Benchmark for TlH2PO4 (P21/c)

Density
- calculated, r2SCAN: 4.87 g/cm³
- lab: 4.726 g/cm³ (monoclinic)
- lab: 4.73 g/cm³

Volume
- calculated, r2SCAN: 12.84 Å³/atom
- lab: 13.37 Å³/atom (300 K, diffraction)
- lab: 13.16 Å³/atom (diffraction)